Simulation summary

Calculations on an atomically thin sheet of OTl2 with r²SCAN yield a lattice constant a of 3.523 angstrom and a vertical distance between the top and bottom atoms of 3.035 angstrom. Calculations on a Cu-on-Co substitution (Cu_Co) in CoFe6Mn [P4/mmm, No. 123] (1 out of 4) with PBE yield a lattice constant a of 5.672 angstrom, a c-axis length of 2.829 angstrom, an average distance from the impurity site to the 8 nearest atoms of 2.489 angstrom and a change in average atomic volume of 0.016 %. With PBEsol, we obtain for a Sn-on-In substitution (Sn_In) (next to 1 P and 3 Sb) in In2PSb [R3m, No. 160] (Sn doping level: 25%) a lattice constant a of 4.437 angstrom, a c-axis length of 21.70 angstrom, an average distance from the impurity site to the 4 nearest atoms of 2.777 angstrom and a change in average atomic volume of 3.209 %. With PBE, we obtain for InLiSe2 [Pna21, No. 33] a lattice constant a of 7.326 angstrom, a lattice constant b of 8.556 angstrom and a c-axis length of 6.924 angstrom. As measured, it has a = 7.195 Å (powder X-ray diffraction, on the paper's own axes). Calculations on a Cd-on-In substitution (Cd_In) in BGa2InP4 [P3m1, No. 156] (1 out of 4) with PBE yield a lattice constant a of 3.758 angstrom, a c-axis length of 12.83 angstrom, an average distance from the impurity site to the 4 nearest atoms of 2.492 angstrom and a change in average atomic volume of -0.899 %. Calculations on Ag2HfPbSe4 [C2, No. 5] with PBE yield a lattice constant a of 8.793 angstrom, a lattice constant b of 12.76 angstrom, a c-axis length of 6.218 angstrom, a ρ_calc of 6.176 g/cm^3, a nearest-neighbor distance averaged over all atoms of 2.631 angstrom and an average distance from Hf to its 4 nearest neighbors of 2.537 angstrom. With PBEsol, we obtain for a Cl-on-S substitution (Cl_S) in sulvanite-type Cu3S4Ta (Cl doping level: 25%) a lattice constant a of 5.451 angstrom, an average distance from the impurity site to the 4 nearest atoms of 2.794 angstrom and a change in average atomic volume of 0.631 %. With PBE, we obtain for As3PZr2 [Pm, No. 6] a lattice constant a of 6.770 angstrom, a lattice constant b of 3.669 angstrom and a c-axis length of 9.045 angstrom. With LDA, we obtain for O2Si [I-4, No. 82] a lattice constant a of 8.706 angstrom, a c-axis length of 4.964 angstrom, a ρ_calc of 2.121 g/cm^3, a nearest-neighbor distance averaged over all atoms of 1.618 angstrom and a smallest interatomic separation of 1.616 angstrom. When O2Si (hexagonal quartz-like) is measured, the density is 2.65 g/cm³. Calculations on Cd4SeTe3 [P-43m, No. 215] with PBE yield a lattice constant a of 6.515 angstrom. With PBE, we obtain for a Ga-on-Si substitution (Ga_Si) in GeNiPdSi [Pmn21, No. 31] (1 out of 8) a lattice constant a of 3.453 angstrom, a lattice constant b of 5.561 angstrom, a c-axis length of 6.057 angstrom, an average distance from the impurity site to the 8 nearest atoms of 2.614 angstrom and a change in average atomic volume of 0.502 %. With PBE+D3(BJ), we obtain for Sb4Se3Te3 [P-1, No. 2] a lattice constant a of 4.142 angstrom, a lattice constant b of 7.133 angstrom, a c-axis length of 10.17 angstrom, a ρ_calc of 6.279 g/cm^3, a nearest-neighbor distance averaged over all atoms of 2.881 angstrom and a mean spacing of neighbouring layers of 9.908 angstrom. Calculations on a Ti-on-Lu substitution (Ti_Lu) in LuPd3 [Pm-3m, No. 221] (Ti doping level: 12.5%) with PBEsol yield a lattice constant a of 3.999 angstrom, an average distance from the impurity site to the 12 nearest atoms of 2.763 angstrom and a change in average atomic volume of -1.435 %. With PBE+D3(BJ), we obtain for As substituting for Se (site 1 of 3) in In2Ga2Se3Te [P3m1] (1 in 12) a lattice constant a of 4.002 angstrom, a c-axis length of 16.02 angstrom, an average distance from the impurity site to the 3 nearest atoms of 2.593 angstrom and a change in average atomic volume of -0.880 %. With r²SCAN, we obtain for a Se-on-P substitution (Se_P) in Al4As2PSb [P-42m, No. 111] (1 out of 4) a lattice constant a of 5.757 angstrom, a c-axis length of 5.782 angstrom, an average distance from the impurity site to the 4 nearest atoms of 2.575 angstrom and a change in average atomic volume of 0.682 %. Calculations on Cl substituting for Se (site 1 of 2) in W3MoS4Se4 [Pmm2] (1 in 8) with rev-vdW-DF2 yield a lattice constant a of 3.216 angstrom, a lattice constant b of 12.66 angstrom, a c-axis length of 5.570 angstrom, an average distance from the impurity site to the 3 nearest atoms of 2.485 angstrom and a change in average atomic volume of -1.639 %. With PBE, we obtain for α-GaN a lattice constant a of 3.219 angstrom, a c-axis length of 5.244 angstrom, a ρ_calc of 5.909 g/cm^3, a nearest-neighbor distance averaged over all atoms of 1.968 angstrom and a smallest interatomic separation of 1.968 angstrom. In the lab, it shows a = 3.189, c = 5.185 Å (wurtzite, 298 K) and a density of 6.1 g/cm³ (wurtzite, 300 K). With PBE, we obtain for a Cl-on-S substitution (Cl_S) in Pb4SSeTe2 [Fmmm, No. 69] (Cl doping level: 25%) a lattice constant a of 8.985 angstrom, a lattice constant b of 12.83 angstrom, a c-axis length of 17.92 angstrom, an average distance from the impurity site to the 6 nearest atoms of 3.272 angstrom and a change in average atomic volume of 1.054 %. Calculations on half-Heusler NiSbZn with PBEsol yield a lattice constant a of 5.847 angstrom, a ρ_calc of 8.168 g/cm^3, a nearest-neighbor distance averaged over all atoms of 2.532 angstrom and a smallest interatomic separation of 2.532 angstrom. With PBE, we obtain for CaF2 [Pnma] a lattice constant a of 6.012 angstrom, a lattice constant b of 3.645 angstrom, a c-axis length of 7.081 angstrom, a ρ_calc of 3.342 g/cm^3, a nearest-neighbor distance averaged over all atoms of 2.337 angstrom and a smallest interatomic separation of 2.333 angstrom. In the lab, it shows a = 6.018, b = 3.614, c = 7.023 Å (single crystal, single-crystal X-ray diffraction, on the paper's own axes). In the lab, CaF2 (CaF2 type, Fm-3m) shows a density of 3.18 g/cm³. With PBE, we obtain for a P-on-S substitution (P_S) in a sheet of S2Ta (1 out of 24) a lattice constant a of 3.344 angstrom, a vertical distance between the top and bottom atoms of 3.215 angstrom, an average distance from the impurity site to the 3 nearest atoms of 2.470 angstrom and a relative variation of the area per atom of 0.241 %. With PBE, we obtain for Ga4AlAs5 [I-4] a lattice constant a of 9.110 angstrom and a c-axis length of 5.761 angstrom. With PBE, we obtain for a C-on-N substitution (C_N) (next to 3 Al and 1 Ga) in AlGa5N3P3 [P3m1, No. 156] (1 out of 9) a lattice constant a of 3.522 angstrom, a c-axis length of 17.66 angstrom, an average distance from the impurity site to the 4 nearest atoms of 2.065 angstrom and a change in average atomic volume of -0.208 %. Calculations on GaVC2 [P63mc] with PBEsol yield a lattice constant a of 3.317 angstrom, a c-axis length of 10.09 angstrom, a ρ_calc of 5.000 g/cm^3, a nearest-neighbor distance averaged over all atoms of 1.913 angstrom and a smallest interatomic separation of 1.833 angstrom. With PBEsol, we obtain for MgO6Zn5 [P31m, No. 157] a lattice constant a of 5.609 angstrom, a c-axis length of 5.202 angstrom, a ρ_calc of 5.240 g/cm^3, a nearest-neighbor distance averaged over all atoms of 1.970 angstrom and a smallest interatomic separation of 1.966 angstrom. With PBEsol, we obtain for Al2GaP3 [C222, No. 21] a lattice constant a of 5.462 angstrom, a lattice constant b of 16.38 angstrom and a c-axis length of 5.461 angstrom. With r²SCAN, we obtain for an atomically thin sheet of GaIn3SSe3 a lattice constant a of 3.912 angstrom, a lattice constant b of 6.807 angstrom and a vertical distance between the top and bottom atoms of 5.348 angstrom. Calculations on HgTe [F-43m, No. 216] with PBEsol yield a lattice constant a of 6.527 angstrom, a ρ_calc of 7.840 g/cm^3, a nearest-neighbor distance averaged over all atoms of 2.826 angstrom and an average distance from Hg to its 4 nearest neighbors of 2.826 angstrom. Experiment gives it a = 6.46 Å (coloradoite, cubic) and a density of 8.17 g/cm³. Calculations on Br6Cu2Re [R-3, No. 148] with rev-vdW-DF2 yield a lattice constant a of 6.573 angstrom, a c-axis length of 18.34 angstrom, a ρ_calc of 5.757 g/cm^3, a nearest-neighbor distance averaged over all atoms of 2.392 angstrom and a mean spacing of neighbouring layers of 6.112 angstrom. Calculations on a Sb-on-Sn substitution (Sb_Sn) in Ge2O6Sn [C2/c, No. 15] (1 out of 4) with r²SCAN yield a lattice constant a of 10.02 angstrom, a lattice constant b of 9.118 angstrom, a c-axis length of 5.615 angstrom, an average distance from the impurity site to the 6 nearest atoms of 2.113 angstrom and a change in average atomic volume of 1.059 %. With PBE, we obtain for C2TiZr [P4/mmm, No. 123] a lattice constant a of 3.219 angstrom and a c-axis length of 4.532 angstrom. Calculations on GeHfSi3Zr [C2, No. 5] with PBEsol yield a lattice constant a of 5.072 angstrom, a lattice constant b of 8.646 angstrom, a c-axis length of 5.146 angstrom, a ρ_calc of 7.215 g/cm^3, a nearest-neighbor distance averaged over all atoms of 2.653 angstrom and an average distance from Hf to its 10 nearest neighbors of 2.822 angstrom.